## CuSiN2 (I-42d), at 2.5 GPa
DFT-PBE results
magnetic moment per atom: 0.24 μ_B/atom

## GaAlP2 (P3m1, no. 156)
RPBE results
volume per atom: 21.3 Å³/atom

## MgZn5O6 (P3m1, no. 156), uniaxial strain ε = -1.5% along [1-100]
PET-OMat-S+D3(BJ) (machine-learned potential) results
energy relative to the unstrained structure: 1.035 meV per atom
longitudinal stress in uniaxial tension (+) or compression (−): -1.813 GPa

## CaFeO2 (P4/mmm, no. 123)
DFT-PBEsol results
volume per atom: 11.3 Å³/atom
experiment: volume = 12.69 Å³/atom (diffraction)

## trigonal Se (P3121)
DFT (LDA) results
theoretical Eg^dir: 0.927 eV
experiment: smallest direct gap = 1.95 eV (at an unstated temperature)

## Cs2S (P6_3/mmc, no. 194), lattice fixed to that of Cs2Se
PET-MAD-S 1.6 (machine-learned potential) results
single-crystal elastic constant C11: 18.69 GPa
single-crystal elastic constant C12: 22.85 GPa
single-crystal elastic constant C13: 4.67 GPa
single-crystal elastic constant C33: 18.52 GPa
single-crystal elastic constant C44: 8.86 GPa

## Ge2SSe (Pmn2_1, no. 31)
DFT (LDA) results
average electron effective mass: 0.24 mₑ

## MoP (P-6m2, no. 187), -0.5% biaxial strain parallel to (0001)
DFT-PBEsol results
cell length a: 3.193 angstrom
c: 3.182 angstrom
calculated density: 7.501 g cm⁻³
nearest-neighbor distance averaged over all atoms: 2.435 angstrom
distance from molybdenum to the closest atom in its first coordination shell: 2.435 angstrom
distance from Mo to its farthest first-shell neighbor: 2.435 angstrom
experiment: unstrained MoP (P-6m2): density = 7.34 g/cm³; unstrained MoP (hP2, P-6m2): a = 3.23 Å